{"formula": "Cs2In2O16Te6", "sg": "P-1, #2", "xc": "r2SCAN", "cell length a [Å]": 5.831, "b [Å]": 7.849, "unit-cell parameter c [Å]": 11.349, "unit-cell parameter α [degrees]": 79.27, "unit cell parameter beta [degrees]": 89.44, "angle between the a and b axes [degrees]": 70.03}
{"formula": "KS8Sb5", "sg": "Pc, #7", "xc": "HSE06+D3", "cell length a [Å]": 8.000, "b [Å]": 19.044, "unit-cell parameter c [Å]": 11.711, "unit cell parameter beta [degrees]": 130.83}
{"formula": "dolomite (calcium magnesium dicarbonate)", "xc": "PBE", "cell length a [Å]": 4.854, "unit-cell parameter c [Å]": 16.221, "lab value": "a = 4.808, c = 16.01 Å (dolomite, hexagonal axes)"}
{"formula": "CoGe3La", "sg": "I4mm, #107", "xc": "rVV10", "cell length a [Å]": 4.417, "unit-cell parameter c [Å]": 10.019, "lab value": "a = 4.351, c = 9.872 Å (tetragonal BaNiSn3 type, 300 K, powder X-ray diffraction)"}
{"formula": "Heusler AlHfNi2", "xc": "vdW-DF2", "cell length a [Å]": 6.202, "lab value": "a = 6.08 Å"}
{"formula": "hexagonal La2O3", "sg": "P-3m1", "xc": "r2SCAN+D3", "cell length a [Å]": 3.928, "unit-cell parameter c [Å]": 6.084, "lab value": "a = 3.937, c = 6.13 Å (hexagonal)"}
{"formula": "beta-GeS2", "sg": "P21/c", "xc": "revPBE+D3", "cell length a [Å]": 6.647, "b [Å]": 16.001, "unit-cell parameter c [Å]": 10.959, "unit cell parameter beta [degrees]": 90.99, "lab value": "a = 6.695, b = 16.037, c = 11.423 Å (monoclinic layered, single crystal, 300 K, single-crystal X-ray diffraction, on the paper's own axes)"}
{"formula": "cubic BaSnO3", "sg": "Pm-3m", "xc": "vdW-DF2", "cell length a [Å]": 4.255, "lab value": "a = 4.117 Å (cubic)"}
{"formula": "URu2Si2", "sg": "I4/mmm", "xc": "PBE0", "cell length a [Å]": 4.157, "unit-cell parameter c [Å]": 9.526, "lab value": "a = 4.124, c = 9.582 Å (body-centred tetragonal, 4.2 K, quoted earlier experiment)"}
{"formula": "α-potassium acid fluoride", "sg": "I4/mcm, #140", "xc": "revTPSS", "cell length a [Å]": 5.723, "unit-cell parameter c [Å]": 6.895, "lab value": "a = 5.681, c = 6.824 Å (tetragonal)"}
{"formula": "A15 Cr3Ga", "xc": "r2SCAN0", "cell length a [Å]": 5.006, "lab value": "a = 4.65 Å (A15)"}
{"formula": "Ge2Na2S6Zn", "sg": "Cc, #9", "xc": "LDA", "cell length a [Å]": 7.081, "b [Å]": 12.157, "unit-cell parameter c [Å]": 11.233, "unit cell parameter beta [degrees]": 99.58}
{"formula": "PbRh", "sg": "P6/mmm, #191", "xc": "optB86b-vdW", "cell length a [Å]": 5.707, "unit-cell parameter c [Å]": 4.483, "lab value": "a = 5.678, c = 4.428 Å (CoSn type, X-ray diffraction)"}
{"formula": "niobium triselenide", "sg": "P21/m, #11", "xc": "optB86b-vdW", "cell length a [Å]": 10.071, "b [Å]": 3.483, "unit-cell parameter c [Å]": 15.577, "unit cell parameter beta [degrees]": 108.19}
{"formula": "GaZr2", "sg": "I4/mcm, #140", "xc": "r2SCAN", "cell length a [Å]": 6.704, "unit-cell parameter c [Å]": 5.427, "lab value": "a = 6.712, c = 5.443 Å (CuAl2 type)"}
{"formula": "orthorhombic calcium dihydride", "xc": "rVV10", "cell length a [Å]": 5.877, "b [Å]": 3.548, "unit-cell parameter c [Å]": 6.756, "lab value": "a = 5.97, b = 3.602, c = 6.834 Å (150 K, diffraction, on the paper's own axes)"}
{"formula": "Lu5Sn3", "sg": "P63/mcm", "xc": "BLYP", "cell length a [Å]": 8.856, "unit-cell parameter c [Å]": 6.506}
{"formula": "indium sesquitelluride", "sg": "Imm2, #44", "xc": "SCAN", "cell length a [Å]": 4.402, "b [Å]": 13.272, "unit-cell parameter c [Å]": 6.304}
{"formula": "Ga3Sc5", "sg": "P63/mcm, #193", "xc": "optB86b-vdW", "cell length a [Å]": 8.043, "unit-cell parameter c [Å]": 5.885, "lab value": "a = 8.067, c = 6.036 Å (Si3Mn5 type)"}
{"formula": "BeAl6O10", "sg": "P21/c", "xc": "LAK", "cell length a [Å]": 8.947, "b [Å]": 13.858, "unit-cell parameter c [Å]": 9.580, "unit cell parameter beta [degrees]": 90.02}
{"formula": "AgTe", "sg": "Pnma, #62", "xc": "HSEsol", "cell length a [Å]": 19.842, "b [Å]": 8.839, "unit-cell parameter c [Å]": 4.640, "lab value": "a = 20.1, b = 8.882, c = 4.614 Å (diffraction, on the paper's own axes)"}
{"formula": "MnV2O4", "sg": "Fd-3m", "xc": "SCAN", "cell length a [Å]": 8.462, "lab value": "a = 8.522 Å (cubic spinel, 298 K)"}
{"formula": "lanthanum copper oxyselenide", "sg": "P4/nmm, #129", "xc": "rVV10", "cell length a [Å]": 4.106, "unit-cell parameter c [Å]": 8.893, "lab value": "a = 4.067, c = 8.801 Å"}
{"formula": "potassium trihydrogen selenite", "sg": "Pbcn, #60", "xc": "rev-vdW-DF2", "cell length a [Å]": 16.004, "b [Å]": 6.204, "unit-cell parameter c [Å]": 6.322}